Mg3Mn4Si4(001) surface (space group Immm)
functional: r2SCAN meta-GGA
surface energy: 1.3 J/m²

ZrTi3(10-10) surface (space group P6_3/mmc)
functional: GGA-PBEsol
surface energy: 2.0 J/m²

Y2TcAl3 (space group P63/mmc)
functional: r2SCAN meta-GGA
volume: 20 Å³ per atom

La13Ga2(-211) surface (space group P-1)
functional: r2SCAN meta-GGA
surface energy: 0.7 J/m²

KNa2GdBr6 (space group P2_1)
functional: r2SCAN meta-GGA
density: 3.78 g/cm³
energy above competing phases: 13 meV/atom
cohesive energy: 3.48 eV/atom

PrGa2Al2(116) surface (space group I4/mmm)
functional: r2SCAN meta-GGA
work function: 4.0 eV

Na8Al6Si6O25 (space group R3)
functional: r2SCAN meta-GGA
volume: 15 Å³ per atom

La3Zn3Al2 (space group Cmcm)
functional: r2SCAN meta-GGA
bulk modulus: 51 GPa

MgAl2O4 (magnesium aluminum oxide) (space group P2_1/c)
functional: HSE06 hybrid DFT
computed least direct gap: 5.81 eV

stibioclaudetite (SbAsO3)
functional: r²SCAN+rVV10
exfoliation energy without the dispersion term: 8.3 meV/Å²

ScInTe3 (space group R3m)
functional: the study of doping limits (r²SCAN+rVV10, against HSE06's band edges)
p-type doping limit above the valence-band top: -0.27 eV
n-type doping limit below the conduction-band bottom: 0.26 eV
lower doping limit: -0.27 eV

alpha-dibismuth trimolybdenum dodecaoxide
functional: HSE06 hybrid DFT
volume: 15 Å³ per atom
experiment: volume 13.99 Å³/atom (diffraction)

Mg4ZnO5 (space group I4/m)
functional: r2SCAN meta-GGA
remark: or more
electrons' least distance to the next band, among the states near their edge: 5.00 eV
electrons' distance to the next band at their edge: 5.00 eV

Gd2Hg (space group I4/mmm)
functional: r2SCAN meta-GGA
shear modulus: 30 GPa
Young's modulus: 77 GPa

Bi6SbO12(10-10) surface (space group R-3)
functional: GGA-PBEsol
work function: 5.1 eV

AgHg2InS4 (space group Cm)
functional: r²SCAN+rVV10
density: 6.27 g/cm³
energy above competing phases: 42 meV/atom
cohesive energy: 2.81 eV/atom
states at Fermi level: 0.00 per eV per atom